First-principles data

According to DFT (r2SCAN), In2Ga4O9 [P63/mcm, hexagonal] has a bulk modulus B_0 of 204 GPa.
According to DFT (r2SCAN), Ru4IrSi5 [R-3m, rhombohedral] has a bulk modulus B_0 of 277 GPa.
At the DFT (r2SCAN) level, MgCd3O4 [R-3m] shows a bulk modulus B_0 of 151 GPa.
According to DFT (r2SCAN), Rb2ZnZrSeS3 [Cm, monoclinic] has a bulk modulus B_0 of 42 GPa.
According to DFT (r2SCAN), Cu3WAsSe3 [Pma2, orthorhombic] has a bulk modulus B_0 of 42 GPa.
At the r2SCAN+rVV10 level, C6H12P6O2N8Cl6 [P-1, triclinic] shows a bulk modulus B_0 of 13 GPa.
According to r2SCAN+rVV10, Sn3O4F4 [P2/c, monoclinic] has a bulk modulus B_0 of 41 GPa.
According to DFT (r2SCAN), Ni2SiO4 olivine has a bulk modulus B_0 of 165 GPa. In the lab, it shows a bulk modulus of 163 GPa (olivine, single crystal, 300 K, high-pressure single-crystal XRD).
According to DFT (r2SCAN), SrMg2As2 [Pnma, orthorhombic] has a bulk modulus B_0 of 49 GPa.
At the DFT (r2SCAN) level, Lu2Si2O7 [P21/c] shows a bulk modulus B_0 of 153 GPa.
According to DFT (r2SCAN), Ca3Hf5Zr2N10 [R-3m, rhombohedral] has a bulk modulus B_0 of 212 GPa.
At the DFT (r2SCAN) level, Ca2GaSb(BO3)4 [P-1] shows a bulk modulus B_0 of 129 GPa.
According to DFT (r2SCAN), TlZnB5O10 [P21/c, monoclinic] has a bulk modulus B_0 of 118 GPa.
At the r2SCAN+rVV10 level, In9Sn7OTe15 [R3m, rhombohedral] shows a bulk modulus B_0 of 44 GPa.
According to r2SCAN+U, double perovskite Ca2FeTaO6 has a bulk modulus B_0 of 177 GPa.
According to DFT (r2SCAN), Ti10Ge5N18 [Cm, monoclinic] has a bulk modulus B_0 of 202 GPa.